First-principles data

Within DFT-PBEsol, Au4FN in P-43m (at 2.5 gigapascals) is found to have a lowest zone-center optical phonon frequency (negative if imaginary) of 13.85 1/cm.
B4Ga3LaO12 in R32 was studied in DFT-HSE06, where its calculated band gap E_g equals 6.19 eV.
Within DFT-PBE, In2Al5PAs6 in Cm is found to have an electron band mass of 0.08 m₀.
C2N3Nb5 in C2/m was studied in revPBE, where its E_f equals -0.91 eV atom⁻¹.
Within DFT-r2SCAN, GeSbScSe4 in I-4m2 (+2.4% axial strain in the [001] direction) is found to have a strain energy E_s of 4.899 meV atom⁻¹ and a tension-positive uniaxial stress of 2.502 GPa.
BrNTa in P-3m1 (biaxially strained by +4.5% in the (0001) plane) was studied in DFT-PBE, where its near-Fermi-level density of states (DOS, window half-width ≈ 0.4 eV) equals 0.546 states/eV per atom.
strontium silver gold arsenide (Sr2AgAuAs2) in P-6m2 was studied in PET-OMat-S (machine-learned potential), where its B_0 equals 52 GPa.
B1 ClCs was studied in DFT-PBEsol, where its average volume per atom equals 41.0 Å³ per atom. Measurements on it find a volume of 43.24 Å³/atom (diffraction).
NbW2TaSe8 in P3m1 was studied in PBE+D3(BJ), where its calculated density equals 8.566 g/cm³, its average nearest-neighbor distance equals 2.565 angstrom, its a-axis lattice constant equals 3.351 angstrom, its unit-cell parameter c equals 25.39 angstrom and its average distance from the Ta site to its 6 nearest neighbors equals 2.581 angstrom.
Al7As3P4 in Cm was studied in PET-OMAD-S (machine-learned potential) (remark: without LO-TO splitting), where its top zone-centre optical mode equals 423 1/cm.
Within PBE+U, F2LiMnO in C2/c is found to have a largest local spin magnetic moment μ_spin of 3.940 Bohr magnetons.
Within DFT-PBE, ordered Rb0.5Na0.5HO in Pm is found to have an average volume per atom of 17.3 Å³ per atom.
lanthanum scandium aluminum sulfide (La2ScAlS6) in P4/mmm was studied in DFT-PBEsol, where its hole effective mass (harmonic mean over directions) equals 0.472 m₀.
In3Al5N8 in P3m1 (+0.75% shear strain between [1-100] and [0001]) was studied in PBE0@PBE, where its calculated band gap E_g equals 2.12 eV.
tantalum phosphide (TaP) in P-6m2 was studied in vdW-DF-C09 (remark: without LO-TO splitting), where its top zone-centre optical mode equals 368 1/cm. Measurements on TaP (I41md) find a highest zone-centre phonon of 411 cm⁻¹ (single crystal, Raman at room temperature).
platinum iridium silicide (Pt3Ir5Si4) in P3m1 was studied in DFT-PBEsol, where its calculated density equals 15.89 g/cm³, its average nearest-neighbor distance equals 2.428 angstrom, its a-axis lattice constant equals 4.008 angstrom, its unit-cell parameter c equals 12.46 angstrom and its avg. 1NN shell distance (Ir site) equals 2.740 angstrom.
CLi6Se in P-6m2 (at 6 gigapascals) was studied in RPBE, where its calculated band gap E_g equals 0.00 eV.
Within WC, intermetallic MgGdIr4 in F-43m is found to have a magnetization M of 1.15 Bohr magnetons per atom.
Within DFT-PBE, Li6O2ClBr in P4/mmm is found to have a calculated band gap E_g of 4.61 eV.
villiaumite (FNa) was studied in RPBE, where its E_f equals -2.65 eV atom⁻¹. As measured, FNa (Fm-3m) has a formation enthalpy of -576.5 kJ/mol (rocksalt, 298 K).
Within DFT (LDA), CGeSn2 in P63mc is found to have an average volume per atom of 20.8 Å³ per atom.
GeSi2C2Sn in Cm was studied in DFT-PBE, where its minimum first-shell distance around Si equals 1.903 angstrom and its maximum first-shell bond length around silicon equals 2.025 angstrom.
Within DFT-PBE, TaNi3 in Pmmn (-3.6% uniaxial strain along [001]) is found to have a near-Fermi-level density of states (DOS, window half-width ≈ 0.2 eV) of 0.621 states/eV per atom.
Within DFT-HSE06, AsBiSe2 in P3m1 is found to have a calculated band gap E_g of 0.00 eV.
Within PET-MAD-S 1.6 (machine-learned potential), indium aluminum arsenide (In5AlAs6) in P3m1 is found to have an E_f of -0.40 eV atom⁻¹.
Co3GeSi2 in Cmmm was studied in DFT-PBEsol, where its near-Fermi-level density of states (DOS, window half-width ≈ 0.2 eV) equals 0.837 states/eV per atom, its spin polarisation of the electronic states near the Fermi level equals -48.67 % and its largest local spin magnetic moment μ_spin equals 0.530 Bohr magnetons.
Within DFT-PBE, In4Ga3PAs6 in R3m is found to have an average volume per atom of 26.7 Å³ per atom.
CHfPbSn in P3m1 (with the lattice vectors of GePbCSn) was studied in DFT-PBEsol, where its average nearest-neighbor distance equals 2.423 angstrom and its average distance from the Hf site to its 4 nearest neighbors equals 3.032 angstrom.
CrNbS4 in Cmmm (-1.5% biaxial strain in the (001) plane) was studied in DFT (LDA), where its magnetization M equals 0.38 Bohr magnetons per atom.
LaMg2O2P in I4/mmm was studied in DFT-PBEsol, where its average volume per atom equals 16.3 Å³ per atom.
barium lead niobium oxide (BaPbNb2O6) in P4/mmm was studied in DFT-PBEsol, where its near-Fermi-level density of states (DOS, window half-width ≈ 0.2 eV) equals 0.294 states/eV per atom.
intermetallic Mg6HgSn in P4/mmm was studied in r2SCAN+rVV10, where its near-Fermi-level density of states (DOS, window half-width ≈ 0.2 eV) equals 0.381 states/eV per atom.